| formula | symmetry | case | experimental value | method | remark | result |
|---|---|---|---|---|---|---|
| rock-salt KBr | - | - | volume = 35.94 Å³/atom (diffraction) | PBE+D3(BJ) | - | volume per atom 35 Å³/atom |
| EuPbS2 | R-3m | biaxially strained by -3% in the (0001) plane | - | DFT (PBE) | - | cell length a 4.087 angstrom; c 21.26 angstrom; mass density 6.857 g/cm^3; mean NN distance 2.926 angstrom; shortest center-to-vertex distance in the Eu coordination polyhedron 2.900 angstrom; longest Eu bond length in the first coordination shell 2.900 angstrom |
| GaS | - | nanosheet | - | r2SCAN meta-GGA | doubtful | lowest optical phonon frequency at Γ (imaginary shown as negative) 72.90 1/cm |
| ScAlN2 | R-3m | biaxially strained by -0.5% in the (10-10) plane | - | rev-vdW-DF2 | - | directional harmonic mean hole mass ⟨1/mh*⟩⁻¹ 0.481 m₀; strain energy 0.781 meV atom⁻¹; ⟨σ∥⟩ (tension positive) -2.529 GPa |
| CrMoO6 | P42_12 | lattice parameters set to WMoO6 values | - | DFT-LDA | doubtful | mean NN distance 1.748 angstrom; average distance from the Cr site to its 5 nearest neighbors 1.785 angstrom |
| sulvanite-type Cu3TaSe4 | - | uniaxially strained by +0.8% along [111] | - | LDA+U | - | electron band mass 0.98 m₀ |
| diopside (CaMgSi2O6) | - | - | - | DFT (PBE) | - | calculated smallest valence-to-conduction band gap at the same k-point 4.998 eV |
| In2AlP2As | I-4m2 | - | - | r2SCAN meta-GGA | without LO-TO splitting | highest phonon wavenumber at q = 0 (without LO–TO splitting) 402 1/cm |
| Sc2GaAl3N6 | P3m1 | - | - | GW (G0W0@PBE) | - | calculated smallest valence-to-conduction band gap at the same k-point 3.259 eV |
| In6PAs4Sb | R3 | - | - | PET-OMAD-S (machine-learned potential) | - | volume per atom 29 Å³/atom |
| PbHgS2 | P3m1 | - | - | r2SCAN meta-GGA | - | mass density 6.413 g/cm^3; mean NN distance 2.636 angstrom; cell length a 4.213 angstrom; c 7.949 angstrom; first-shell ⟨d⟩ at the S site 2.660 angstrom |
| Sn2SSe | - | nanosheet, lattice parameters set to Pb2SSe values | - | revTPSS | doubtful: the k-points may have missed a band edge, or a crossing of bands | electron affinity 3.4 eV |